According to GFN1-xTB (tight binding), MoZrS4 [Cmmm, no. 65] (remark: doubtful: it relaxed to a cell whose proportions differ from the given one's by over 8%) has a volume of 21.0 Å3/atom.
At the DFT-PBE level, CsScHf2O6 [P4/mmm, no. 123] shows a min. optical phonon freq. at Γ (imag. as negative) of -263.7 cm^-1.
At the SevenNet-0 (machine-learned potential) level, HfPbSiGeO8 [Imm2, no. 44] shows a volume of 11.1 Å3/atom.
At the PET-OMat-S (machine-learned potential) level, IrPtGeSi [Pm] (-1% biaxial strain in the (010) plane) shows a volume of 15.5 Å3/atom.
At the DFT-PBE level, Ti2HF [P-4m2, no. 115] shows a volume of 11.5 Å3/atom.
According to PBE+D3(BJ), WMo2HfTe8 [Pm, no. 6] has a formation enthalpy of -0.29 eV atom⁻¹.
At the DFT-PBE level, WTiO4 [P2/c, no. 13] shows a formation enthalpy of -2.41 eV atom⁻¹.
At the DFT-r2SCAN level, rhombohedral GaLaO3 [R-3c] (-1.2% biaxial strain in the (0001) plane) (remark: without LO-TO splitting) shows a top zone-centre optical mode of 743 cm^-1.
At the BLYP level, FePdNi [Imm2, no. 44] shows a volume of 13.5 Å3/atom.
In experiments on Si0.5Ge0.5 (diamond-type random alloy, Fd-3m), the highest zone-centre phonon is 490 cm⁻¹ (film, 300 K, Raman scattering). At the Tersoff (force field) level, wurtzite SiGe [P63mc] (+2.4% biaxial strain in the (11-20) plane) (remark: without LO-TO splitting) shows a top zone-centre optical mode of 437 cm^-1.
According to DFT-r2SCAN, SiGe5N8 [I-4, no. 82] (under biaxial strain of +1% in the (001) plane) has an effective mass of electrons of 0.24 m₀.
At the PBE+U level, Ag4FeF7 [F-43m, no. 216] shows a volume of 18.9 Å3/atom.
According to GFN1-xTB (tight binding), Ga3InAs3Sb [Cm] (remark: without LO-TO splitting) has a top zone-centre optical mode of 243 cm^-1.
Experimentally, Co (Fm-3m) has a volume of 11.13 Å³/atom (291 K, diffraction). According to revPBE, Co [Im-3m] has a volume of 11.3 Å3/atom.
At the PBE+D3(BJ) level, WMoO4 [P-6m2, no. 187] (+1% uniaxial deformation along [1-100]) shows a min. optical phonon freq. at Γ (imag. as negative) of 23.95 cm^-1.
According to PBEsol+U, ZrSiO4 [Pmn21] has a calculated lowest direct bandgap of 2.483 eV.